1. tetragonal Zn₄CuBa₅ (P4/mmm, No. 123): r2SCAN meta-GGA density ρ 5.067 g/cc, ⟨dNN⟩ 3.494 Å, a-axis length 4.021 Å, lattice parameter c 20.50 Å, Cu-site bond length averaged over the 8 nearest neighbours 3.447 Å
2. tetragonal Cd₂GaZr (I4/mmm, No. 139): r2SCAN meta-GGA density ρ 7.888 g/cc, ⟨dNN⟩ 2.877 Å, a-axis length 4.069 Å, lattice parameter c 9.812 Å, Cd-site bond length averaged over the 12 nearest neighbours 3.083 Å
3. cubic Sc₆Mg₂O (Fm-3m, No. 225), -1.2% isotropic strain within the (001) plane: r2SCAN meta-GGA density ρ 2.989 g/cc, ⟨dNN⟩ 2.434 Å, min. Mg–1NN distance 3.178 Å, maximum first-shell Mg–neighbour separation r_max 3.215 Å, (001) out-of-plane strain 1.107 %
4. tetragonal CdIr₄Ca₂Si₃ (P-4m2, No. 115): r2SCAN meta-GGA density ρ 9.869 g/cc, ⟨dNN⟩ 2.561 Å, a-axis length 4.149 Å, lattice parameter c 10.22 Å, Cd-site bond length averaged over the 4 nearest neighbours 2.584 Å
5. orthorhombic Ba₂SO (Pmma, No. 51), 50% unlike-species pairs, P2/m ordering: HSE06 hybrid DFT density ρ 5.157 g/cc, ⟨dNN⟩ 2.872 Å
6. monoclinic TaAl₂C₂ (C2/m, No. 12), C2/m atomic arrangement: r2SCAN meta-GGA density ρ 7.338 g/cc, ⟨dNN⟩ 2.097 Å, a-axis length 5.314 Å, lattice parameter b 8.894 Å, lattice parameter c 5.231 Å, conventional unit-cell parameter β 108.6 deg
7. orthorhombic CuMo₆Ti₅ (Immm, No. 71): r2SCAN meta-GGA density ρ 7.938 g/cc, ⟨dNN⟩ 2.686 Å, a-axis length 4.396 Å, lattice parameter b 6.234 Å, lattice parameter c 13.41 Å, mean first-shell distance at the Mo site 2.884 Å
8. monoclinic LaTaO4 (P21/c): DFT (PBEsol) density ρ 7.913 g/cc, ⟨dNN⟩ 2.025 Å, a-axis length 7.624 Å, lattice parameter b 5.528 Å, lattice parameter c 7.789 Å, conventional unit-cell parameter β 101.0 deg [experiment: a = 7.63, b = 5.579, c = 7.822 Å (monoclinic P21/c, ceramic, 303 K, powder diffraction, on the paper's own axes)]
9. monoclinic Al₂PtSr (P2₁/m, No. 11): r2SCAN meta-GGA density ρ 6.255 g/cc, ⟨dNN⟩ 2.688 Å, a-axis length 4.232 Å, lattice parameter b 7.313 Å, lattice parameter c 6.149 Å, conventional unit-cell parameter β 110.1 deg
10. tetragonal NiCo₃Zr₂Si₄ (P-4m2, No. 115): DFT (PBEsol) density ρ 6.657 g/cc, ⟨dNN⟩ 2.357 Å, a-axis length 3.708 Å, lattice parameter c 9.618 Å, Zr-site bond length averaged over the 16 nearest neighbours 2.953 Å
11. tetragonal Ag₄Si₃ (I4mm, No. 107): r2SCAN meta-GGA density ρ 7.470 g/cc, ⟨dNN⟩ 2.775 Å, a-axis length 2.823 Å, lattice parameter c 28.78 Å, Si-site bond length averaged over the 12 nearest neighbours 2.810 Å
12. tetragonal Ba₄Ge (I4/m, No. 87): r2SCAN meta-GGA density ρ 4.016 g/cc, ⟨dNN⟩ 3.393 Å, a-axis length 10.90 Å, lattice parameter c 4.328 Å, Ge-site bond length averaged over the 8 nearest neighbours 3.393 Å
13. tetragonal CTe₂ (P4₂/mnm, No. 136): HSE06+D3 density ρ 3.662 g/cc, a-axis length 7.074 Å
14. V2C (P-3m1): r2SCAN meta-GGA density ρ 5.861 g/cc, ⟨dNN⟩ 2.017 Å, a-axis length 2.877 Å, lattice parameter c 4.502 Å, V-site bond length averaged over the 3 nearest neighbours 2.017 Å [experiment: density = 5.75 g/cm³ (Mo2C type, x-ray), a = 2.9, c = 4.587 Å (Mo2C type)]
15. rhombohedral TiTa₄SSe₉ (R3m, No. 160): r2SCAN+rVV10 density ρ 7.633 g/cc, ⟨dNN⟩ 2.571 Å, a-axis length 3.444 Å, lattice parameter c 96.24 Å, Ti-site bond length averaged over the 6 nearest neighbours 2.558 Å
16. Ru3In2B2 (Cmmm): r2SCAN meta-GGA density ρ 10.04 g/cc, ⟨dNN⟩ 2.351 Å, a-axis length 2.987 Å, lattice parameter b 21.04 Å, lattice parameter c 2.919 Å, In-site bond length averaged over the 14 nearest neighbours 2.960 Å
17. μ-Fe₆Ta₇: r2SCAN meta-GGA density ρ 13.78 g/cc, ⟨dNN⟩ 2.586 Å, a-axis length 4.938 Å, lattice parameter c 27.41 Å, Fe-site bond length averaged over the 12 nearest neighbours 2.704 Å
18. CrFe2Pt (I-4m2): DFT (PBEsol) (remark: doubtful) density ρ 12.19 g/cc, ⟨dNN⟩ 2.576 Å, a-axis length 3.644 Å, lattice parameter c 7.362 Å, Cr-site bond length averaged over the 12 nearest neighbours 2.585 Å
19. tetragonal Bi₂Ba₅OS (P4/mmm, No. 123): HSE06 hybrid DFT density ρ 5.704 g/cc, ⟨dNN⟩ 3.072 Å, a-axis length 5.187 Å, lattice parameter c 12.47 Å, S-site bond length averaged over the 6 nearest neighbours 3.451 Å
20. cubic AlGaCuAu (F-43m, No. 216): r2SCAN meta-GGA density ρ 9.882 g/cc, ⟨dNN⟩ 2.691 Å, a-axis length 6.215 Å, Au-site bond length averaged over the 8 nearest neighbours 2.691 Å
21. chalcopyrite MgSiP2 (I-42d): r2SCAN meta-GGA density ρ 2.285 g/cc, ⟨dNN⟩ 2.323 Å, a-axis length 5.713 Å, lattice parameter c 10.18 Å, Mg-site bond length averaged over the 4 nearest neighbours 2.541 Å [experiment: density = 2.3 g/cm³ (chalcopyrite, 298 K, X-ray), a = 5.718 Å (chalcopyrite, 298 K)]
22. monoclinic TaPt₂S₆ (C2/m, No. 12): r2SCAN+rVV10 density ρ 7.026 g/cc, ⟨dNN⟩ 2.401 Å, lattice parameter b 3.506 Å, Pt-site bond length averaged over the 6 nearest neighbours 2.400 Å
23. tetragonal Ni₇Fe₆V (P4/mmm, No. 123): DFT (PBEsol) density ρ 8.722 g/cc, ⟨dNN⟩ 2.468 Å, a-axis length 2.468 Å, lattice parameter c 24.91 Å, V-site bond length averaged over the 12 nearest neighbours 2.518 Å
24. Rb4KNaLi2Te4 (I-42m): DFT (PBEsol) density ρ 3.567 g/cc, ⟨dNN⟩ 3.259 Å, a-axis length 7.238 Å, lattice parameter c 16.49 Å, K-site bond length averaged over the 4 nearest neighbours 3.198 Å